Simulation summary

[r²SCAN+rVV10 shifted to the HSE06 gap] CsPbBiI6 (No. 149): refractive index in the long-wavelength limit = 2.20, optical dielectric constant = 4.82, index of refraction at 589 nm = 2.36, long-wavelength refractive-index anisotropy = 0.010, birefringence at a wavelength of 589 nm = 0.024, Abbe number Vd = 9.3
[r²SCAN+rVV10 shifted to the HSE06 gap] Dy3NTe3 (P21/c): refractive index in the long-wavelength limit = 2.89, optical dielectric constant = 8.36, index of refraction at 589 nm = 3.50, long-wavelength refractive-index anisotropy = 0.164, birefringence at a wavelength of 589 nm = 0.584, photon energy at which the direct absorption coefficient reaches 1 μm⁻¹ = 2.10 eV
[r²SCAN+U shifted to the HSE06 gap] VO2 (Pnma): refractive index in the long-wavelength limit = 2.11, optical dielectric constant = 4.47, index of refraction at 589 nm = 2.30, long-wavelength refractive-index anisotropy = 0.252, birefringence at a wavelength of 589 nm = 0.412, photon energy at which the direct absorption coefficient reaches 1 μm⁻¹ = 2.53 eV; vs measured: VO2 (P21/c): refractive index = 2.59, electronic permittivity = 9.7
[r²SCAN+rVV10 shifted to the HSE06 gap] Pb2PoS (No. 166): refractive index in the long-wavelength limit = 4.60, optical dielectric constant = 21.1, index of refraction at 589 nm = 6.62, long-wavelength refractive-index anisotropy = 0.086, birefringence at a wavelength of 589 nm = 0.246, photon energy at which the direct absorption coefficient reaches 1 μm⁻¹ = 0.95 eV
[r²SCAN+rVV10 shifted to the HSE06 gap] C5H12AlN (P21/c): refractive index in the long-wavelength limit = 1.61, optical dielectric constant = 2.58, index of refraction at 589 nm = 1.62, long-wavelength refractive-index anisotropy = 0.015, birefringence at a wavelength of 589 nm = 0.017, Abbe number Vd = 53
[r²SCAN shifted to the HSE06 gap] Y4CrOS6 (No. 31): refractive index in the long-wavelength limit = 2.48, optical dielectric constant = 6.16, index of refraction at 589 nm = 2.63, long-wavelength refractive-index anisotropy = 0.068, birefringence at a wavelength of 589 nm = 0.101, photon energy at which the direct absorption coefficient reaches 1 μm⁻¹ = 2.22 eV
[r²SCAN+U shifted to the HSE06 gap] FeV4O12 (No. 1): refractive index in the long-wavelength limit = 2.12, optical dielectric constant = 4.52, index of refraction at 589 nm = 2.23, long-wavelength refractive-index anisotropy = 0.179, birefringence at a wavelength of 589 nm = 0.231, photon energy at which the direct absorption coefficient reaches 1 μm⁻¹ = 2.85 eV
[r²SCAN+rVV10 shifted to the HSE06 gap] Ba2Pb(OH)6 (No. 148): refractive index in the long-wavelength limit = 1.87, optical dielectric constant = 3.49, index of refraction at 589 nm = 1.91, long-wavelength refractive-index anisotropy = 0.004, birefringence at a wavelength of 589 nm = 0.003, Abbe number Vd = 27
[r²SCAN shifted to the HSE06 gap] Fr2TlInF6 (No. 225): refractive index in the long-wavelength limit = 1.65, optical dielectric constant = 2.71, index of refraction at 589 nm = 1.67, Abbe number Vd = 42, photon energy at which the direct absorption coefficient reaches 1 μm⁻¹ = 5.93 eV, calculated offset of the absorption onset above the band gap = 0.51 eV
[r²SCAN+U shifted to the HSE06 gap] Mn2FeGaO6 (No. 1): refractive index in the long-wavelength limit = 2.39, optical dielectric constant = 5.73, index of refraction at 589 nm = 2.68, long-wavelength refractive-index anisotropy = 0.192, birefringence at a wavelength of 589 nm = 0.425, photon energy at which the direct absorption coefficient reaches 1 μm⁻¹ = 1.82 eV
[r²SCAN shifted to the HSE06 gap] AgCuGa2O4 (No. 187): refractive index in the long-wavelength limit = 2.16, optical dielectric constant = 4.68, index of refraction at 589 nm = 2.24, long-wavelength refractive-index anisotropy = 0.142, birefringence at a wavelength of 589 nm = 0.174, photon energy at which the direct absorption coefficient reaches 1 μm⁻¹ = 3.95 eV
[r²SCAN+rVV10 shifted to the HSE06 gap] C16H15N2O3P (No. 2): refractive index in the long-wavelength limit = 1.79, optical dielectric constant = 3.19, index of refraction at 589 nm = 1.84, long-wavelength refractive-index anisotropy = 0.335, birefringence at a wavelength of 589 nm = 0.384, Abbe number Vd = 20
[r²SCAN shifted to the HSE06 gap] Ag3V4S8 (No. 8): refractive index in the long-wavelength limit = 3.31, optical dielectric constant = 10.9, index of refraction at 589 nm = 3.14, long-wavelength refractive-index anisotropy = 0.379, birefringence at a wavelength of 589 nm = 1.505, photon energy at which the direct absorption coefficient reaches 1 μm⁻¹ = 1.39 eV
[r²SCAN shifted to the HSE06 gap] SrAg2TiS4 (No. 23): refractive index in the long-wavelength limit = 2.72, optical dielectric constant = 7.41, index of refraction at 589 nm = 2.94, long-wavelength refractive-index anisotropy = 0.026, birefringence at a wavelength of 589 nm = 0.550, photon energy at which the direct absorption coefficient reaches 1 μm⁻¹ = 1.03 eV
[r²SCAN shifted to the HSE06 gap] Ag2PbTiF8 (No. 10): refractive index in the long-wavelength limit = 1.73, optical dielectric constant = 3.00, index of refraction at 589 nm = 1.77, long-wavelength refractive-index anisotropy = 0.068, birefringence at a wavelength of 589 nm = 0.080, Abbe number Vd = 26
[r²SCAN+U shifted to the HSE06 gap] BaZnWF7 (No. 14): refractive index in the long-wavelength limit = 1.61, optical dielectric constant = 2.61, index of refraction at 589 nm = 1.63, long-wavelength refractive-index anisotropy = 0.007, birefringence at a wavelength of 589 nm = 0.007, Abbe number Vd = 61
[r²SCAN shifted to the HSE06 gap] CsH2PO3 (No. 14): refractive index in the long-wavelength limit = 1.54, optical dielectric constant = 2.37, index of refraction at 589 nm = 1.55, long-wavelength refractive-index anisotropy = 0.040, birefringence at a wavelength of 589 nm = 0.041, Abbe number Vd = 68
[r²SCAN shifted to the HSE06 gap] Tl2AgIn3F12 (No. 166): refractive index in the long-wavelength limit = 1.60, optical dielectric constant = 2.55, index of refraction at 589 nm = 1.62, long-wavelength refractive-index anisotropy = 0.027, birefringence at a wavelength of 589 nm = 0.029, Abbe number Vd = 41
[r²SCAN shifted to the HSE06 gap] SrB2O4 (No. 66): refractive index in the long-wavelength limit = 1.64, optical dielectric constant = 2.69, index of refraction at 589 nm = 1.65, long-wavelength refractive-index anisotropy = 0.019, birefringence at a wavelength of 589 nm = 0.018, Abbe number Vd = 91; vs measured: SrB2O4 (Pbcn): refractive index = 1.66 (powder, at 589 nm, greatest principal value, grain immersion)
[r²SCAN shifted to the HSE06 gap] CuAu-ordered GaAlAs2 (No. 115): refractive index in the long-wavelength limit = 3.03, optical dielectric constant = 9.20, index of refraction at 589 nm = 3.45, long-wavelength refractive-index anisotropy = 0.001, birefringence at a wavelength of 589 nm = 0.019, photon energy at which the direct absorption coefficient reaches 1 μm⁻¹ = 1.96 eV
[r²SCAN+rVV10 shifted to the HSE06 gap] C12H10O2S2 (No. 14): refractive index in the long-wavelength limit = 1.91, optical dielectric constant = 3.66, index of refraction at 589 nm = 2.02, long-wavelength refractive-index anisotropy = 0.255, birefringence at a wavelength of 589 nm = 0.294, photon energy at which the direct absorption coefficient reaches 1 μm⁻¹ = 2.87 eV
[r²SCAN+rVV10 shifted to the HSE06 gap] Na3DyTm2Te6 (No. 12): refractive index in the long-wavelength limit = 2.60, optical dielectric constant = 6.79, index of refraction at 589 nm = 2.91, long-wavelength refractive-index anisotropy = 0.171, birefringence at a wavelength of 589 nm = 0.301, photon energy at which the direct absorption coefficient reaches 1 μm⁻¹ = 2.97 eV
[r²SCAN+rVV10 shifted to the HSE06 gap] OsO2F3 (No. 7): refractive index in the long-wavelength limit = 2.04, optical dielectric constant = 4.18, index of refraction at 589 nm = 2.25, long-wavelength refractive-index anisotropy = 0.224, birefringence at a wavelength of 589 nm = 0.161, photon energy at which the direct absorption coefficient reaches 1 μm⁻¹ = 2.35 eV
[r²SCAN+rVV10 shifted to the HSE06 gap] CsRbTlCl3 (No. 11): refractive index in the long-wavelength limit = 1.73, optical dielectric constant = 2.99, index of refraction at 589 nm = 1.76, long-wavelength refractive-index anisotropy = 0.027, birefringence at a wavelength of 589 nm = 0.029, Abbe number Vd = 27